- Nb2S2SeTe, two-dimensional crystal: DFT-r2SCAN ΔE_f -0.97 eV atom⁻¹
- Hf4TaC5 in No. 87: AM05 (remark: doubtful: it includes the strain energy of another functional's geometry) ΔE_f -0.96 eV atom⁻¹
- Ga2B4AsSb5 in No. 25: MACE-MPA-0 (machine-learned potential) ΔE_f 0.24 eV atom⁻¹
- Sr4Ni3AuIn4 in No. 6: DFT (LDA) (remark: doubtful: it includes the strain energy of another functional's geometry) ΔE_f -0.30 eV atom⁻¹
- Ti3WO8 in No. 71: DFT-r2SCAN ΔE_f -2.98 eV atom⁻¹
- Cd3Hg2S3Te2 in No. 119: vdW-DF3-opt1 ΔE_f -0.37 eV atom⁻¹
- MnNi12Ag3 in No. 123: DFT-r2SCAN (remark: doubtful: it includes the strain energy of another functional's geometry) ΔE_f 0.15 eV atom⁻¹
- Ti2NbMo3 in No. 166: PET-MAD-S 1.6 (machine-learned potential) ΔE_f -0.01 eV atom⁻¹
- Ni2HfGe2 in No. 139: DFT (LDA) (remark: doubtful: it includes the strain energy of another functional's geometry) ΔE_f -0.51 eV atom⁻¹
- VSn4Te10 in P-3m1: r2SCAN+D3(BJ) (remark: doubtful: it relaxed to a cell whose proportions differ from the given one's by over 8%) ΔE_f -0.18 eV atom⁻¹
- BaPdSn3 in I4mm: MS1 (remark: doubtful: it includes the strain energy of another functional's geometry) ΔE_f -0.74 eV atom⁻¹
- CuInSi2O6 in No. 146: MACE-MPA-0 (machine-learned potential) ΔE_f -2.07 eV atom⁻¹
- Sr2PbO4 in Cmce: DFT-PBEsol ΔE_f -2.11 eV atom⁻¹ [experimental value: Sr2PbO4 (Pbam): formation enthalpy = -1565 kJ/mol (powder, 298.15 K, isoperibol solution calorimetry in 6M HCl)]
- ordered LaAs0.8Sb0.2 in No. 139: SCAN+rVV10 ΔE_f -1.68 eV atom⁻¹
- Y3Lu3Zn2N2 in R-3m: PET-OMat-S (machine-learned potential) ΔE_f -0.86 eV atom⁻¹
- In6PAs2Sb3 in Cm: DFT-PBEsol ΔE_f -0.11 eV atom⁻¹
- Ge2TiSe2Te2 in No. 12: DFT (LDA) (remark: doubtful: it includes the strain energy of another functional's geometry) ΔE_f -0.26 eV atom⁻¹
- Ga4Al3Sb3As4 in No. 44: TM (remark: doubtful: it includes the strain energy of another functional's geometry) ΔE_f -0.20 eV atom⁻¹
- Ba4Hf3TiO12 in Amm2: DFT-PBEsol ΔE_f -3.45 eV atom⁻¹
- Ag2As2SeS in No. 7: SevenNet-l3i5 (machine-learned potential) (remark: doubtful: it includes the strain energy of another functional's geometry) ΔE_f 0.05 eV atom⁻¹
- AuYO2 in R-3m: DFT-r2SCAN (remark: doubtful: it includes the strain energy of another functional's geometry) ΔE_f -2.49 eV atom⁻¹
- SrMg2As2O8 in No. 148: MACE-MPA-0 (machine-learned potential) ΔE_f -2.25 eV atom⁻¹
- ScMnCu2 in No. 123: DFT-PBEsol ΔE_f 0.03 eV atom⁻¹
- La2MnCo3P4 in P-4m2: SevenNet-0 (machine-learned potential) ΔE_f -0.95 eV atom⁻¹